Compound, Space group, System, Method, Remark, ω_max(Γ) [cm-1], observed
Ag2Si, "Immm, orthorhombic", -, PET-OMAD-S (machine-learned potential), without LO-TO splitting, 180, -
D022 VNi3, I4/mmm, -, PBEsol, without LO-TO splitting, 279, -
NaLiV2S4, "P-3m1, trigonal", -, PBEsol, without LO-TO splitting, 461, -
CaAl3, "Fm-3m, cubic", -, LDA, without LO-TO splitting, 277, -
NiPtAl2, "P4/mmm, tetragonal", in the unit cell of RuPtAl2, MACE-MPA-0 (machine-learned potential), without LO-TO splitting, 291, -
Ga3Al2BAs6, P3m1, -, PET-OMat-S (machine-learned potential), without LO-TO splitting, 614, -
Sr2Ca4TeSe5, "C2, monoclinic", shear strain of +1.12% between the [100] and [010] directions, PBEsol, without LO-TO splitting, 227, -
Ag8Al, I4/mmm, -1.5% biaxial strain in the (110) plane, EAM (force field), without LO-TO splitting, 228, -
PbZn5S4Te2, "Cm, monoclinic", in the unit cell of HgZn5S4Te2, HSE06, without LO-TO splitting, 331, -
Li3PTeSe3, "Cm, monoclinic", -, r²SCAN, without LO-TO splitting, 425, -
hexagonal diamond silicon, "P6_3/mmc, hexagonal", -1% equibiaxial strain in (11-20), LDA, without LO-TO splitting, 514, "unstrained Si (4-layer polytype, P63/mmc): highest zone-centre phonon 516 cm⁻¹ (powder, Raman at room temperature)"
Hg7Se2Te5, "R3m, rhombohedral", -, Stillinger-Weber (force field), without LO-TO splitting, 203, -
Au3NbSe2Te2, "Cmm2, orthorhombic", -, PET-OMAD-S (machine-learned potential), without LO-TO splitting, 271, -
Na2ZnGeCl6, "R3, rhombohedral", -, r²SCAN, without LO-TO splitting, 342, -
CsTlCu2Br3Cl, "P1, triclinic", +1.2% equibiaxial strain in (001), PBEsol, without LO-TO splitting, 364, -
WRuSiGe3, Amm2, -, PET-OMat-S (machine-learned potential), without LO-TO splitting, 290, -
TaPt5, "C2/m, monoclinic", -1.5% equibiaxial strain in (001), PBEsol, without LO-TO splitting, 189, -
manganese disulfide, "R-3m, rhombohedral", +2.4% equibiaxial strain in (0001), rVV10, without LO-TO splitting, 324, "unstrained MnS2 (pyrite, Pa-3): highest zone-centre phonon 480 cm⁻¹ (powder, Raman scattering in diamond anvil cell)"
Al2SeSTe, "Cc, monoclinic", in the unit cell of Ga2SeSTe, HSE06, without LO-TO splitting, 458, -
ZrTaSeTe3, P3m1, "+1% biaxial strain in the (0001) plane, other dimensions held", r2SCAN+D3(BJ), without LO-TO splitting, 251, -
Pd2PtCu, "P4/mmm, tetragonal", -, PBEsol+SOC, without LO-TO splitting, 237, -
Cd2Zn3S2Se3, "Imm2, orthorhombic", -, MACE-MPA-0 (machine-learned potential), without LO-TO splitting, 279, -
TiSn3S3Se5, "P3m1, trigonal", -, rVV10, without LO-TO splitting, 305, -
Al2GaB2P5, "Cm, monoclinic", +4.5% axial strain along [010] at fixed cross-section, PBEsol, without LO-TO splitting, 677, -